Formula & Symmetry & Case & Theory & Result & measured \\
\hline
TlMoSe2 & P63/mmc & - & r2SCAN+rVV10 & volume 22.4 Å^3/atom & - \\
ZrPtIn & P-62c & - & r²SCAN & formation energy -0.93 eV per atom & - \\
WGe & P4/mmm & - & r²SCAN & rigidity modulus 145 GPa; Young's modulus E 357 GPa & - \\
ordered In0.5Ga0.5Sb & Pna21 & - & QSGW & computed energy band gap 0.61 eV & In0.5Ga0.5Sb (alloy, F-43m): band gap 0.34 eV \\
Ti & P6/mmm & - & r²SCAN & volume 17.1 Å^3/atom & Ti (P63/mmc): volume 17.66 Å³/atom (diffraction) \\
Sr2Ca(SO4)F4 & Pmma & (011) surface & r²SCAN & γ_surf 0.50 J/m^2 & - \\
RbPuCl6 & P-31c & - & r2SCAN+U & formation energy -1.81 eV per atom & - \\
GaCr2O5 & Cmcm & - & r2SCAN+rVV10 & largest atomic magnetic moment 2.04 μ_B; μ_0M_s 0.68 T; unsigned degree of spin polarisation at EF 100 %; E(lowest non-FM order) − E(FM) 6 meV per magnetic atom & - \\
Li8Al8TiO18 & C2/m & - & r²SCAN & total magnetic moment per atom 0.00 Bohr magnetons per atom & - \\
Cs2MgZrO4 & I-4 & - & r²SCAN & density 4.53 g cm⁻³; formation energy with respect to competing phases 74 meV per atom; cohesive energy of the solid 5.18 eV per atom & - \\
beta-CuI & P-3m1 & - & r2SCAN+D4 & total magnetic moment per atom 0.00 Bohr magnetons per atom & - \\
ordered CdTe0.8Se0.2 & P3m1 & - & r2SCAN+rVV10 & total magnetic moment per atom 0.00 Bohr magnetons per atom & - \\
chalcopyrite Ga0.5Al0.5As & - & - & HSE06+D3 & computed energy band gap 2.02 eV & - \\
NiTcSi14N32 & P-1 & - & r²SCAN & total magnetic moment per atom 0.00 Bohr magnetons per atom & - \\
LaAlBr6 & P-1 & - & a calculation of Ce³⁺'s light (r2SCAN+U ΔSCF and a learned potential's force constants) & width of each of the two Ce³⁺ emission bands at 300 K 158 meV & - \\
ordered Ru2Ge0.5Si2.5 & Pca21 & - & HSE06 & computed energy band gap 1.06 eV & - \\